O4SiTi (Cmmm) by r2SCAN meta-GGA → computed smallest direct gap 1.493 eV
Al2As3In2Sb (Amm2) by PET-OMAD-S (machine-learned potential) → elastic Debye temperature 258.8 K
HgSe (C2) by DFT-LDA → volume 24.2 Å³ per atom [observed: HgSe (F-43m): volume = 28.15 Å³/atom (diffraction)]
Al7Pt (C2/m) by WC → computed band gap 0.00 eV
magnesite (CMgO3) (R-3c), -1.5% (0001) biaxial strain by WC → computed smallest direct gap 5.454 eV
NTa2Zr (P4/nmm) by DFT-LDA → computed band gap 0.00 eV
BiInMg2 (P4/mmm) by r2SCAN+D3(BJ)-ATM → volume 24.5 Å³ per atom
Al7AsP2Sb4 (R3m) by DFT (PBEsol) → transverse speed of sound in a polycrystal 2.978 km/s, elastic Debye temperature 334.9 K
B4PAsSb2 (Amm2) by PET-OMAD-S (machine-learned potential) → energy of formation 0.15 eV per atom
GaInSrZn2 (Imm2) by SOGGA11 → computed band gap 0.00 eV
IrNi (Pm-3m), lattice fixed to that of IrAl by WC → net moment 0.00 μB per atom
Ba2O5Y2 (C2/m) by DFT (PBEsol) → transverse speed of sound in a polycrystal 2.749 km/s, elastic Debye temperature 356.9 K
LaRuAs2 (R-3m) by DFT (PBEsol) → resistivity times mean free path, ρλ (mean over directions) 15.16 10⁻¹⁶ Ω m², resistivity times mean free path, ρλ (in the basal plane) 14.72 10⁻¹⁶ Ω m², resistivity times mean free path, ρλ (along c) 16.14 10⁻¹⁶ Ω m², Poisson's ratio (Hill average) 0.292, longitudinal speed of sound in a polycrystal 4.895 km/s, transverse speed of sound in a polycrystal 2.654 km/s
Ag2AsPSr2 (P-6m2) by HSE12+SOC → computed smallest direct gap 0.771 eV
NbO4Sc (C2/m) by r2SCAN meta-GGA → lowest optical phonon at the zone centre (negative if imaginary) 83.68 cm⁻¹
In2GaAl2P5 (I-4m2), +2.25% shear strain between [110] and [001] by HSE06 hybrid DFT → computed smallest direct gap 2.197 eV
AgHSe (Aem2), +1% (100) biaxial strain by r2SCAN+D3(BJ) → lowest optical phonon at the zone centre (negative if imaginary) 48.15 cm⁻¹
MnAl (Pm-3m), -0.8% biaxial strain in the (110) plane by DFT-LDA → volume 11.8 Å³ per atom
BrCsHORb (Cm) by r2SCAN meta-GGA → energy of formation -1.66 eV per atom
GaAl5N5As (R3) by PET-OMAD-S (machine-learned potential) (remark: without LO-TO splitting) → top optical phonon 691 cm⁻¹
H4Na4SSe2Te (Cm) by DFT (PBEsol) → volume 19.6 Å³ per atom
ZrNi2Si2 (I4/mmm), at 10 GPa by PBEsol+SOC → computed band gap 0.00 eV
ScZrCdZn (P4mm) by HSE06 hybrid DFT (remark: doubtful: it includes the strain energy of another functional's geometry) → energy of formation -0.28 eV per atom
Ge2Mg3PtZn3 (P-62m) by HISS → density of states within about 0.2 eV of the Fermi level 0.219 states/eV per atom
HfMgPtZn (F-43m), biaxially strained by +1.5% in the (001) plane, cell otherwise fixed by LDA (VWN) → density of states within about 0.2 eV of the Fermi level 0.483 states/eV per atom, mean Fermi velocity 4.365 10⁵ m/s
CaO6SrTeZn (Cm) by HSE06 hybrid DFT (remark: without LO-TO splitting) → top optical phonon 760 cm⁻¹
Ru2Si (Fm-3m) by MS-B86bl → density of states within about 0.2 eV of the Fermi level 1.108 states/eV per atom, mean Fermi velocity 5.046 10⁵ m/s, Drude plasma energy (mean over directions) 7.774 eV, resistivity times mean free path, ρλ (mean over directions) 4.883 10⁻¹⁶ Ω m²
AuInSn2 (P4mm) by HISS+SOC (remark: doubtful: it relaxed to a cell whose proportions differ from the given one's by over 8%) → volume 23.7 Å³ per atom
Ag2CaS2 (I41/amd) by DFT (PBEsol) → volume 20.7 Å³ per atom
GeSb4SiZn2 (I-4) by rev-vdW-DF2 → energy of formation 0.03 eV per atom
Sr2SbBr (I41/amd) by HSE06 hybrid DFT → lattice constant a 6.549 Å, lattice constant c 13.74 Å, density 4.247 g/cm³, mean distance to the nearest neighbour 3.250 Å, mean distance from Sb to its 6 nearest neighbours 3.267 Å
Br3INV (P-1) by rVV10 → energy of formation -0.71 eV per atom